Simulation summary

Task: estimate the PBEsol result for InGa3PAs2Sb [Pm, No. 6].
Answer: density 5.233 g/cm³, mean distance to the nearest neighbour 2.480 Å, lattice constant a 7.152 Å, lattice constant b 4.105 Å, lattice constant c 7.178 Å and β of the conventional cell 109.4 °

Task: estimate the PBEsol result for Ba4BiAsSb2O12 [I4/mmm].
Answer: density 7.152 g/cm³, mean distance to the nearest neighbour 2.184 Å, lattice constant a 5.904 Å, lattice constant c 16.90 Å, mean distance from Bi to its 6 nearest neighbours 2.281 Å and mean distance from As to its 6 nearest neighbours 1.894 Å

Q: What does PBEsol give for YSc2Al2N5 [Immm, No. 71]?
A: The density is 4.611 g/cm³, the mean distance to the nearest neighbour is 2.133 Å, the lattice constant a is 3.104 Å, the lattice constant b is 4.514 Å, the lattice constant c is 15.56 Å and the mean distance from Sc to its 6 nearest neighbours is 2.221 Å.

Q: What does PBEsol give for TiVMo2O8 [P-1, No. 2]?
A: The density is 5.537 g/cm³, the mean distance to the nearest neighbour is 1.951 Å, the lattice constant a is 4.725 Å, the lattice constant b is 5.499 Å, the lattice constant c is 5.513 Å and the mean distance from V to its 6 nearest neighbours is 1.948 Å.

Task: estimate the PBEsol result for BaSiO3 [P212121].
Answer: density 4.476 g/cm³, mean distance to the nearest neighbour 1.821 Å, lattice constant a 4.555 Å, lattice constant b 5.581 Å, lattice constant c 12.46 Å and mean distance from Si to its 4 nearest neighbours 1.640 Å
Experiment gives it a density of 4.399 g/cm³ (orthorhombic, 298 K) and a = 4.58, b = 5.611, c = 12.431 Å (XRD, on the paper's own axes).

Q: What does r²SCAN give for double perovskite Ba2ZnWO6?
A: The density is 7.639 g/cm³, the mean distance to the nearest neighbour is 2.143 Å, the lattice constant a is 8.138 Å and the mean distance from Ba to its 12 nearest neighbours is 2.879 Å.
When Ba2ZnWO6 (Fm-3m) is measured, a = 8.118 Å (powder XRD).

Q: What does PBE give for Hf6SnSiO16 [C2/m]?
A: The density is 8.435 g/cm³, the mean distance to the nearest neighbour is 2.010 Å, the lattice constant a is 13.50 Å, the lattice constant b is 6.349 Å, the lattice constant c is 9.555 Å and the β of the conventional cell is 134.9 °.

Task: estimate the PBE result for GeSi5P2N6 [Pm].
Answer: density 3.143 g/cm³, mean distance to the nearest neighbour 1.824 Å, lattice constant a 8.543 Å, lattice constant b 2.979 Å, lattice constant c 8.561 Å and β of the conventional cell 119.5 °

Q: What does r²SCAN give for K2MoO4 [C2/m, No. 12]?
A: The density is 3.120 g/cm³, the mean distance to the nearest neighbour is 2.033 Å, the lattice constant a is 12.36 Å, the lattice constant b is 6.051 Å, the lattice constant c is 7.518 Å and the β of the conventional cell is 115.6 °.
In the lab, K2MoO4 (C2/m) shows a density of 3.105 g/cm³ (monoclinic, X-ray powder diffraction) and a = 12.348, b = 6.081, c = 7.538 Å (X-ray diffraction, on the paper's own axes).

Q: What does PBEsol give for ordered Sn0.75Ge0.25F2 [C2, No. 5]?
A: The density is 4.752 g/cm³, the mean distance to the nearest neighbour is 2.068 Å, the lattice constant a is 7.012 Å, the lattice constant b is 7.131 Å, the lattice constant c is 8.123 Å and the β of the conventional cell is 92.15 °.

Q: What does PBEsol give for BaPbSn2O6 [Fm-3m, No. 225]?
A: The density is 8.135 g/cm³, the mean distance to the nearest neighbour is 2.223 Å, the lattice constant a is 8.211 Å, the mean distance from Ba to its 12 nearest neighbours is 2.903 Å and the mean distance from Pb to its 12 nearest neighbours is 2.903 Å.

Q: What does r²SCAN give for Hf5N5S2 [C2/m]?
A: The density is 9.984 g/cm³, the mean distance to the nearest neighbour is 2.224 Å, the lattice constant a is 10.86 Å, the lattice constant b is 3.076 Å, the lattice constant c is 10.88 Å and the β of the conventional cell is 109.9 °.

Task: estimate the PBEsol result for In2GaAlO6 [R3, No. 146].
Answer: density 6.587 g/cm³, mean distance to the nearest neighbour 1.958 Å, lattice constant a 5.209 Å, lattice constant c 13.59 Å, mean distance from Ga to its 6 nearest neighbours 2.021 Å and mean distance from In to its 6 nearest neighbours 2.188 Å

Task: estimate the PBE result for MgZnSi2N4 [Pc, No. 7].
Answer: density 3.917 g/cm³, mean distance to the nearest neighbour 1.832 Å, lattice constant a 5.053 Å, lattice constant b 5.292 Å, lattice constant c 8.148 Å and β of the conventional cell 128.2 °

Task: estimate the PBEsol result for Nb4CN3 [Pm-3m, No. 221].
Answer: density 8.310 g/cm³, mean distance to the nearest neighbour 2.199 Å, lattice constant a 4.398 Å, mean distance from C to its 6 nearest neighbours 2.199 Å and mean distance from N to its 6 nearest neighbours 2.199 Å

Q: What does PBEsol give for Sr2Ir3O8 [R-3m, No. 166]?
A: The density is 8.107 g/cm³, the mean distance to the nearest neighbour is 2.066 Å, the lattice constant a is 6.343 Å, the lattice constant c is 15.52 Å and the mean distance from Sr to its 6 nearest neighbours is 2.462 Å.